Computed values

## MgZnS2 (Pmmn)
PET-OMAD-S (machine-learned potential) results
energy of formation: -1.01 eV/atom

## NiRh3Al6 (Amm2, no. 38)
DFT (r2SCAN) results
mean distance from Rh to its 8 nearest neighbours: 2.580 Å

## Mg3Pd2Ag3 (P-62m, no. 189)
TPSS results
density of states within about 0.2 eV of the Fermi level: 0.336 states/eV per atom

## Ti2VB6 (P6/mmm)
DFT-PBEsol results
remark: without LO-TO splitting
top optical phonon: 961 cm-1

## TiPtO4 (I4_1md, no. 109)
DFT-PBEsol results
lowest optical phonon at the zone centre (negative if imaginary): 101.4 cm⁻¹

## L10 CoPd
mBEEF results
remark: not the ground state
net moment: 0.00 μB/atom
measured: CoPd (alloy, Fm-3m): saturation moment per atom 1.165 μB (magnetic induction)

## YSbO4 (I4_1/a, no. 88)
r²SCAN+D3(BJ) results
remark: doubtful
hole mass (harmonic mean over directions): 4.271 m_e

## BaAg2SiSe4 (I-42m, no. 121)
DFT-PBEsol results
energy of formation: -0.77 eV/atom

## Cu2HfP2 (P-3m1, no. 164)
HSE03 results
lowest optical phonon at the zone centre (negative if imaginary): 106.0 cm⁻¹

## Pt5InGa (P4/mmm, no. 123)
PET-MAD-S 1.6 (machine-learned potential) results
lowest optical phonon at the zone centre (negative if imaginary): 67.75 cm⁻¹

## SiSn (Pmm2)
DFT-PBEsol results
volume: 26.8 Å³/atom

## Co4PtNi (P6/mmm)
DFT-PBEsol results
elastic constant C13: 136.3 GPa
elastic constant C33: 439.3 GPa
elastic constant C44: 44.16 GPa
largest spin moment on one atom: 1.783 μB
Poisson's ratio (Hill average): 0.338
longitudinal speed of sound in a polycrystal: 5.470 km/s

## Mn2Ge (P6_3/mmc, no. 194), -0.5% (0001) biaxial strain
DFT (r2SCAN) results
lowest optical phonon at the zone centre (negative if imaginary): 123.9 cm⁻¹

## RbNiAsF6 (P3, no. 143)
PBEsol0 results
net moment: 0.22 μB/atom

## Ca2ThTe3S (Amm2, no. 38)
SevenNet-0 (machine-learned potential) results
bulk modulus: 26 GPa

## alpha-ZnP2 (P4_32_12, no. 96)
DFT (LDA) results
calculated smallest direct gap: 1.464 eV
measured: smallest direct gap 2.46 eV (optical spectra)

## K4Na2AsBi (P-6m2, no. 187)
r²SCAN+rVV10 results
hole mass (harmonic mean over directions): 0.424 m_e

## SrCu3O4 (P4/mmm, no. 123)
hybrid DFT (HSE06) results
remark: doubtful
calculated band gap: 0.61 eV

## VFe3O6 (R3, no. 146)
DFT-PBEsol results
remark: not the ground state
calculated band gap: 0.00 eV

## Al3BP4 (Pmm2)
DFT-PBEsol results
volume: 18.0 Å³/atom

## LaSb2O4I (P4/mmm, no. 123)
r²SCAN-L results
hole mass (harmonic mean over directions): 0.641 m_e

## InGaSSe (Cm, no. 8), -1.5% (001) biaxial strain
r²SCAN+D3(BJ) results
volume: 23.9 Å³/atom

## AlGa3S4F4 (P3m1, no. 156)
HSE06+D3 results
volume: 19.4 Å³/atom

## Cs2AsF5 (I4mm, no. 107)
hybrid DFT (HSE06) results
remark: without LO-TO splitting
top optical phonon: 618 cm-1

## Ba2MgSb2 (Cmc2_1, no. 36), lattice parameters set to Ba2MgBi2 values
AK13 results
calculated smallest direct gap: 1.962 eV

## Cu2HgBr2I2 (P1, no. 1)
WC results
calculated band gap: 0.52 eV

## BSi2As (I-42d, no. 122), +1.5% equibiaxial strain in (001), other strain components zero
hybrid DFT (HSE06) results
mean distance to the nearest neighbour: 2.135 Å
shortest distance from As to its first shell of neighbours: 2.410 Å
longest distance from As to its first shell of neighbours: 2.410 Å

## Re2FeSn3 (Cmmm)
PBEsol+DMFT results
largest lasting moment of a d shell in the paramagnet: 1.956 μB
largest instantaneous moment of a d shell: 2.353 μB
mass enhancement of the quasiparticles: 3.252

## Au6LiAg (Cmmm, no. 65), uniaxially strained by -1.5% along [010]
MACE-MPA-0 (machine-learned potential) results
lowest optical phonon at the zone centre (negative if imaginary): 45.12 cm⁻¹

## SiGe2 (Imm2, no. 44)
DFT-PBEsol results
remark: without LO-TO splitting
top optical phonon: 401 cm-1

## La2PdCuGe2 (P-6m2, no. 187), 3 GPa
hybrid DFT (HSE06) results
density of states within about 0.2 eV of the Fermi level: 0.392 states/eV per atom

## AlLaPtAu (R3m)
BEEF-vdW results
density of states within about 0.2 eV of the Fermi level: 0.625 states/eV per atom
mean Fermi velocity: 5.346 10⁵ m/s